MoPtNiAl<sub>3</sub> in Amm2, on the lattice of CoPtNiAl3 by DFT (r2SCAN) => mean nearest-neighbor separation 2.485 Å, average Mo-site bond length (8 nearest neighbors) 2.562 Å
hexagonal Sb<sub>2</sub>Te, -0.5% biaxial strain in the (0001) plane by PBE+D3(BJ) => out-of-plane strain ε<sub>⊥</sub> for the (0001) orientation 0.550 %
GeBi<sub>4</sub>Te<sub>7</sub> in P-3m1, -1% uniaxial strain along [0001] by GFN1-xTB (tight binding) => atomic volume 28.8 Å3/atom
NbV<sub>4</sub>C<sub>3</sub> in P6<sub>3</sub>/mmc, at 5 GPa by DFT (r2SCAN) => lattice parameter a 2.884 Å, unit-cell edge length c 23.66 Å, crystallographic density D<sub>x</sub> 6.484 g/cc, mean nearest-neighbor separation 2.125 Å, average Nb-site bond length (12 nearest neighbors) 2.900 Å
In<sub>2</sub>PAs in P3m1, -0.5% uniaxial strain along [0001] by DFT-LDA (remark: doubtful: the gap is so narrow that the bands may be crossed or inverted) => theoretical smallest direct gap 0.044 eV
PbZn<sub>2</sub>Ge<sub>2</sub> in I4/mmm by DFT (r2SCAN) => crystallographic density D<sub>x</sub> 7.918 g/cc, mean nearest-neighbor separation 2.705 Å, lattice parameter a 4.364 Å, unit-cell edge length c 10.64 Å, average Pb-site bond length (16 nearest neighbors) 3.385 Å
RuMo<sub>2</sub>Si<sub>6</sub> in P-3m1 by DFT (PBEsol) => enthalpy of formation -0.16 eV/atom
Sc3GaO6 in R3 by DFT-LDA => atomic volume 10.8 Å3/atom
Li<sub>8</sub>GeO<sub>6</sub> in P6<sub>3</sub>cm, +4.5% uniaxial strain along [1-100] by DFT (r2SCAN) => theoretical smallest direct gap 4.283 eV
SiSn in P-6m2 by DFT (PBEsol) => C44 27.42 GPa, Poisson's ratio (Voigt–Reuss–Hill average) 0.251, Vickers hardness H<sub>V</sub> from an empirical formula 5.548 GPa, aggregate compressional wave velocity V<sub>P</sub> 4.933 km s⁻¹, v<sub>t</sub> (polycrystal) 2.844 km s⁻¹, elastic Debye temperature θ<sub>D</sub> 314.1 K
PbSi in Pm-3m by PET-OMAD-S (machine-learned potential) => energy relative to the I-4m2 phase 10.41 meV atom⁻¹
Hf<sub>2</sub>ZrTaSe<sub>8</sub>, free-standing 2D crystal, -1% uniaxial strain in its plane, at right angles to a shortest lattice vector by DFT (PBEsol) => theoretical bandgap energy 0.00 eV
MgS<sub>2</sub> in R-3m, +3% shear strain between [0001] and [1-100] by DFT (PBEsol) (remark: without LO-TO splitting) => maximum zone-center phonon frequency (no LO-TO splitting) 508 cm-1
MgCr<sub>2</sub>Se<sub>4</sub> in Fd-3m, at 5 GPa by DFT (PBE) => Poisson's ratio (Voigt–Reuss–Hill average) 0.386, aggregate compressional wave velocity V<sub>P</sub> 4.802 km s⁻¹, v<sub>t</sub> (polycrystal) 2.068 km s⁻¹, elastic Debye temperature θ<sub>D</sub> 252.8 K
Zn2SSe in P3m1, -4.5% biaxial strain in the (0001) plane, other dimensions held by PBE+D3 => directionally averaged hole effective mass (harmonic mean) 0.335 m_e
SiGe in Amm2 by GFN1-xTB (tight binding) => atomic volume 23.1 Å3/atom
In<sub>2</sub>Ge<sub>2</sub>O<sub>5</sub> in P-3m1 by r2SCAN+rVV10 => directionally averaged hole effective mass (harmonic mean) 1.180 m_e
2H-MoS2 in P63/mmc, at 1 GPa by DFT-LDA => bulk modulus B 79 GPa [experiment: MoS2 (P63/mmc) at ambient pressure: bulk modulus 53.4 GPa (powder, energy-dispersive synchrotron XRD in a diamond anvil cell)]
ScPb<sub>2</sub>AsO<sub>6</sub> in Imm2 by RPBE (remark: doubtful) => average electron effective mass 0.53 m_e
Sc2GaAlO6 in R3, on the lattice of Sc2InAlO6 by DFT (PBE) => modulus of rigidity (Hill average) 51.96 GPa, Young's modulus (Voigt–Reuss–Hill average) 133.3 GPa, C11 239.6 GPa, C12 99.77 GPa, C13 27.81 GPa
hollandite KIr<sub>4</sub>O<sub>8</sub> in I4/m, -3% biaxial strain in the (001) plane by DFT (PBE) => out-of-plane strain ε<sub>⊥</sub> for the (001) orientation 1.162 %
NbW in Pm-3m by revPBE => theoretical bandgap energy 0.00 eV
WMo<sub>2</sub>N<sub>3</sub> in P-6m2 by RPBE (remark: doubtful: it includes the strain energy of another functional's geometry) => enthalpy of formation -0.15 eV/atom
Ni2GeSi in Pmc21 by DFT (PBE) => density of states at the Fermi energy 0.283 states/eV per atom